Simulation summary

At the DFT (r2SCAN) level, Sr$_2$AgAl$_7$ (P4mm) shows a V/N of 21.9 A^3/atom.

According to r2SCAN+rVV10, ordered Cs$_{0.5}$Na$_{0.5}$BaCl$_3$ (R3) has a V/N of 35.8 A^3/atom.

At the DFT (r2SCAN) level, Y$_2$Ag$_3$Au (P4mm) shows a V/N of 21.1 A^3/atom.

According to DFT (r2SCAN), Ca$_2$La$_2$Rh$_3$ (R$\bar{3}$m) has a V/N of 24.3 A^3/atom.

According to DFT (r2SCAN), TaNbCo4 (F-43m) has a V/N of 12.9 A^3/atom.

At the r2SCAN+rVV10 level, La$_4$GeSb$_2$Se (P2/m) shows a V/N of 32.1 A^3/atom.

According to DFT (r2SCAN), Ni$_5$SnS (P4/mmm) has a V/N of 12.2 A^3/atom.

At the r2SCAN+U level, Ca2InMoO6 (C2/m) shows a V/N of 12.5 A^3/atom.

According to DFT (r2SCAN), alluaudite-type NaCu$_4$(AsO$_4$)$_3$ has a V/N of 12.1 A^3/atom. As measured, it has a volume of 12.02 Å³/atom (diffraction).

At the DFT (r2SCAN) level, CoCu$_3$In$_6$ (P3m1) shows a V/N of 18.6 A^3/atom.

At the DFT (r2SCAN) level, Na$_2$PbF$_4$ (Fd$\bar{3}$m) shows a V/N of 16.1 A^3/atom.

According to r2SCAN+rVV10, Y2AtBr2 (C2/m) has a V/N of 32.4 A^3/atom.